OSn (#31) was studied in rSCAN, where its mean electron mass equals 0.32 m_e.

Within WC, KO$_4$ScSi (#173) is found to have a mean electron mass of 0.54 m_e.

Within DFT (PBE), O$_6$PbSrTi$_2$ (#123) (ε = -3% along [001], all other strain components zero) is found to have a mean electron mass of 0.65 m_e.

Within DFT (PBE), Lu3TaO7 (Cmmm) is found to have a mean electron mass of 0.48 m_e.

Ag3VO4 (C2/c) (-0.75% biaxial strain in the (001) plane) was studied in r2SCAN meta-GGA (remark: doubtful), where its mean electron mass equals 1.44 m_e.

Within DFT-LDA, ordered Mg$_{0.5}$Zn$_{0.5}$O (#156) (ε$_{biax}$ = +3% in the (0001) plane, all other strains zero) is found to have a mean electron mass of 0.23 m_e.

cuprite (Cu$_2$O) (+1.2% (110) biaxial strain) was studied in DFT (PBEsol), where its mean electron mass equals 0.97 m_e. Experiment gives unstrained Cu2O (cuprite, Pn-3m) an electron mass of 0.99 m_e.

Within r2SCAN meta-GGA, AlO$_6$Sc$_2$Y (#146) is found to have a mean electron mass of 3.76 m_e.

HORb (#63) ([010], [001] shear strain component = +3%) was studied in DFT-LDA, where its mean electron mass equals 0.39 m_e.

HgPbSe$_2$ (#160) was studied in GLLB-SC (remark: doubtful), where its mean electron mass equals 0.13 m_e.

Within r2SCAN meta-GGA, AlGaN$_3$Y (#156) is found to have a mean electron mass of 0.42 m_e.

HfO$_6$SnSr$_2$ (#225) was studied in r2SCAN meta-GGA, where its mean electron mass equals 0.36 m_e.

Within DFT (PBE), GeO$_7$SiY$_2$ (#8) is found to have a mean electron mass of 0.49 m_e.

Within DFT-LDA, ordered Ba$_{0.5}$Ca$_{0.5}$HfO$_3$ (#123) (pressure: 5 GPa) is found to have a mean electron mass of 0.45 m_e.

AlNbO$_4$ (#115) (pressure: 20 GPa) was studied in DFT (PBEsol) (remark: doubtful), where its mean electron mass equals 0.71 m_e.

Within DFT (PBE), ordered In$_{0.5}$Ga$_{0.5}$AlO$_3$ (#146) (+1% (0001) biaxial strain) is found to have a mean electron mass of 0.27 m_e.

Within DFT (PBEsol), 21R-SiC (R3m) (+0.8% biaxial strain in the (10-10) plane) is found to have a mean electron mass of 0.46 m_e. Experimentally, unstrained SiC (α, wurtzite, P63mc) has an electron mass of 0.6 m_e.

GeSn3S5Se3 (Pm) (+1.6% biaxial strain in the (001) plane, other dimensions held) was studied in r2SCAN meta-GGA, where its mean electron mass equals 0.51 m_e.

ordered WS$_{0.75}$Se$_{1.25}$ (#156) (+1% (0001) biaxial strain) was studied in DFT-LDA (remark: doubtful), where its mean electron mass equals 0.54 m_e.

Within r2SCAN meta-GGA, defect chalcopyrite Al$_2$Se$_4$Zn (uniaxial strain ∥ [001]: -1%) is found to have a mean electron mass of 0.22 m_e.

Sc5InN6 (C2/m) (+1% biaxial strain in the (001) plane) was studied in DFT (PBEsol) (remark: doubtful: the k-points may have missed a band edge, or a crossing of bands), where its mean electron mass equals 0.36 m_e.

Within DFT (PBEsol), AsO$_6$PbSb (#163) (-2.4% (0001) biaxial strain) is found to have a mean electron mass of 0.35 m_e.

Within r2SCAN meta-GGA, In$_2$N$_5$Sc$_2$Y (#65) is found to have a mean electron mass of 0.17 m_e.

Cl$_4$Hf (#13) (ε = +1% along [001], all other strain components zero) was studied in DFT-LDA (remark: doubtful: the differences between the cells may be largely numerical noise or rounding), where its mean electron mass equals 2.67 m_e.

ordered Ge$_{1.5}$Sn$_{1.5}$N$_4$ (#174) was studied in rSCAN, where its mean electron mass equals 0.18 m_e.

Ti3Pt3Ge2Si (I-4m2) (+4.5% biaxial strain in the (001) plane) was studied in DFT (PBE), where its mean electron mass equals 0.46 m_e.

ordered PbZr$_{0.5}$Ti$_{0.5}$O$_3$ (#160) (+0.5% (0001) biaxial strain) was studied in DFT (PBE), where its mean electron mass equals 1.56 m_e.

Within revPBE, ordered AlP$_{0.5}$As$_{0.5}$ (#160) is found to have a mean electron mass of 0.33 m_e.

Within DFT (PBEsol), Cu2InGaO4 (C2/m) (+1% uniaxial strain along [001]) is found to have a mean electron mass of 0.46 m_e.

Within optB88-vdW, In$_2$N$_4$ScY (#8) ([001], [010] shear strain component = +3%) is found to have a mean electron mass of 0.13 m_e.

HgPbTe$_2$ (#156) was studied in PBE+D3 (remark: doubtful: the gap is so narrow that the bands may be inverted), where its mean electron mass equals 0.27 m_e.

Within DFT (PBE), rock-salt MgS (Fm-3m) (+0.75% biaxial strain in the (111) plane) is found to have a mean electron mass of 0.35 m_e.